Calculated properties

PET-OMAD-S (machine-learned potential) run on TaAs₂ (tantalum arsenide) (C2/m), uniaxial strain ε = -1.5% along [010] finished: volume = 17.6 Å³ per atom
rVV10 run on IrSnSe₄ (iridium tin selenide) (P2/m) (remark: without LO-TO splitting) finished: highest zone-center phonon = 203 cm⁻¹
BEEF-vdW run on InMnOSe (P4/nmm) finished: volume = 21.9 Å³ per atom
PBEsol run on KScC2O6 (R-3) finished: formation energy = -2.20 eV per atom
EAM (force field) run on intermetallic CoAg (P4/nmm) finished: lowest optical phonon at the zone centre (negative if imaginary) = 94.31 cm⁻¹
MACE-MPA-0 (machine-learned potential) run on intermetallic Ti₅Sn (Cmmm) finished: formation energy = -0.19 eV per atom
WC run on wurtzite HgTe, fixed CdTe cell finished: calculated band gap = 0.00 eV; vs measured: unstrained HgTe (F-43m): band gap = 0 eV (a semimetal, at an unstated temperature)
PBEsol+DMFT run on infinite-layer YNiO₂ finished: largest lasting moment of a d shell in the paramagnet = 0.748 μB, largest instantaneous moment of a d shell = 1.072 μB, mass enhancement of the quasiparticles = 10.48
PBEsol run on LuAgPb (P63mc) finished: density of states within about 0.2 eV of the Fermi level = 0.170 states/eV per atom
WC run on Ba2PdCu3Ga4 (P-4m2) finished: density of states within about 0.2 eV of the Fermi level = 0.517 states/eV per atom
PBEsol run on ordered Zr₀.₅Ti₁.₅CoGe (Pm) finished: reflectance at 589 nm = 56.83 %, refractive index at 589 nm = 3.429, refractive index at 193 nm = 1.637, extinction coefficient at 193 nm = 2.220
MACE-MPA-0 (machine-learned potential) run on MgCdZn₄O₆ (magnesium cadmium zinc oxide) (Cm) finished: shear modulus (Hill average) = 34.18 GPa, Young's modulus (Hill average) = 93.36 GPa, Poisson's ratio (Hill average) = 0.366, longitudinal speed of sound in a polycrystal = 5.543 km/s, transverse speed of sound in a polycrystal = 2.551 km/s, elastic Debye temperature = 363.7 K
r²SCAN run on Si₅CSn₄ (R3m), at 6 GPa finished: lattice constant a = 3.941 Å, lattice constant c = 48.88 Å, density = 4.752 g/cm³, mean distance to the nearest neighbour = 2.358 Å, shortest distance from C to its first shell of neighbours = 2.180 Å, longest distance from C to its first shell of neighbours = 2.350 Å
r²SCAN+D4 run on C4H4N8 (P21/c), at 6 GPa finished: calculated smallest direct gap = 2.196 eV
PBEsol run on Pd3In (Pm-3m), +0.8% uniaxial strain along [111] finished: density of states within about 0.2 eV of the Fermi level = 0.828 states/eV per atom, mean Fermi velocity = 3.509 10⁵ m/s, energy relative to the unstrained cell = 0.544 meV/atom, uniaxial stress, positive in tension = 1.546 GPa
MACE-MPA-0 (machine-learned potential) run on intermetallic Pt₅Al₃ (Cmmm) (remark: without LO-TO splitting) finished: highest zone-center phonon = 360 cm⁻¹
r²SCAN run on ordered K₀.₇₅Na₀.₂₅NbO₃ (Im3̄m), (111) in-plane biaxial strain of -3.6%, no out-of-plane cell relaxation finished: calculated band gap = 2.07 eV
PBEsol+DMFT run on Fe5B2Si (I4/mcm), at 9 GPa finished: largest lasting moment of a d shell in the paramagnet = 0.774 μB, largest instantaneous moment of a d shell = 1.865 μB, mass enhancement of the quasiparticles = 2.031
r²SCAN+D3(BJ) run on body-centered cubic Ar finished: volume = 38.1 Å³ per atom
rVV10 run on CH₈N₄O₄Te (P1̄), +2% equibiaxial strain in (100) finished: volume = 9.7 Å³ per atom
HSEsol run on Pd₃Ni₃Ag₂AuSn₆ (R3), +2% equibiaxial strain in (101̄0) finished: density of states within about 0.4 eV of the Fermi level = 0.263 states/eV per atom, energy relative to the unstrained cell = 7.604 meV/atom, mean in-plane stress, positive in tension = 3.522 GPa
r²SCAN run on WMoC (Pca21), +1.6% uniaxial strain along [001] finished: longest distance from C to its first shell of neighbours = 2.135 Å, mean transverse strain = -0.451 %
EAM (force field) run on Ti2Fe (I4/mmm) (remark: doubtful: it relaxed to a cell whose proportions differ from the given one's by over 8%) finished: elastic constant C44 = 84.03 GPa, Poisson's ratio (Hill average) = 0.357, longitudinal speed of sound in a polycrystal = 5.733 km/s, transverse speed of sound in a polycrystal = 2.700 km/s, elastic Debye temperature = 365.9 K
r²SCAN+rVV10 run on intermetallic Mo₂Ir₃Ni₃ (P6̄m2) finished: density of states within about 0.2 eV of the Fermi level = 0.809 states/eV per atom
PBEsol run on intermetallic V₂Fe₃Sn₃ (Pmmm) finished: density = 8.593 g/cm³, mean distance to the nearest neighbour = 2.662 Å, lattice constant a = 3.847 Å, lattice constant b = 3.969 Å, lattice constant c = 7.918 Å, mean distance from the V site to its 12 nearest neighbours = 2.777 Å
HSE06 run on Sn4SeS3 (Pm), -3.6% biaxial strain in the (010) plane, other dimensions held finished: mean distance to the nearest neighbour = 2.629 Å, shortest distance from Se to its first shell of neighbours = 2.737 Å, longest distance from Se to its first shell of neighbours = 3.181 Å
LAK run on InAl2BP4 (Cm) finished: calculated band gap = 1.03 eV
PBEsol run on CGeSi3 (C2/m), at 8 GPa finished: longest distance from Ge to its first shell of neighbours = 2.034 Å, change in volume = -6.333 %
MACE-MPA-0 (machine-learned potential) run on Pb₂Cd₃SeTe₄ (I4mm), at 3 GPa finished: volume = 28.9 Å³ per atom
r²SCAN run on intermetallic PtNiAl₂ (P4/mmm), 33% unlike-species pairs, P4/mmm ordering finished: volume = 13.1 Å³ per atom
MACE-MPA-0 (machine-learned potential) run on TiZr6Bi (P-3) finished: shear modulus (Hill average) = 30.77 GPa, Young's modulus (Hill average) = 80.87 GPa, highest zone-centre vibration of the computed cell = 171.5 cm⁻¹, energy relative to the Pm-3 order = 4.029 meV/atom, Poisson's ratio (Hill average) = 0.314, longitudinal speed of sound in a polycrystal = 3.930 km/s
rev-vdW-DF2 run on CsVCl₆ (cesium vanadium chloride) (F4̄3m) (remark: doubtful: it includes the strain energy of another functional's geometry) finished: formation energy = -1.47 eV per atom